- C54 Al2Ru: r²SCAN mean atomic volume 13.7 Å³ per atom
- Br6F3Lu2Y in C2/m, no. 12: PET-MAD-S 1.6+D3(BJ) (machine-learned potential) mean atomic volume 27.5 Å³ per atom
- KRbMg2Bi2 in P4mm: PBEsol mean atomic volume 34.1 Å³ per atom
- Al2Mg2S2Se3 in P-3m1, no. 164: rVV10 mean atomic volume 22.7 Å³ per atom
- cubic gallium nitride: r²SCAN mean atomic volume 11.4 Å³ per atom [experimental value: GaN (P63mc): volume = 11.52 Å³/atom (diffraction)]
- BaMgIn3 in I-4m2, -0.5% biaxial strain in the (001) plane: SevenNet-0 (machine-learned potential) mean atomic volume 30.5 Å³ per atom
- Au4MgSn in F-43m, no. 216: HISS+SOC mean atomic volume 19.6 Å³ per atom
- AlInS4Zn in I-4, no. 82, biaxial ε_∥ = +3%, (100) plane: OFR2 mean atomic volume 22.7 Å³ per atom
- CdMgPbTe4Zn in P2/m, no. 10: HSE06 mean atomic volume 28.9 Å³ per atom
- NbPd2 in Immm: PBEsol mean atomic volume 15.2 Å³ per atom
- Hf3Se5Te in R3, no. 146: rev-vdW-DF2 mean atomic volume 26.4 Å³ per atom
- As4SiS8 in F-43m, at 1 GPa: r²SCAN mean atomic volume 21.8 Å³ per atom
- AgO3Se in P-1, no. 2: rVV10 mean atomic volume 16.6 Å³ per atom
- Sc4As3S in Cmmm: r²SCAN mean atomic volume 19.8 Å³ per atom
- Rb5NaO2Te in P4/mmm: mBEEF mean atomic volume 36.6 Å³ per atom
- Ca2S3Y in P-3m1, no. 164: optB88-vdW mean atomic volume 22.2 Å³ per atom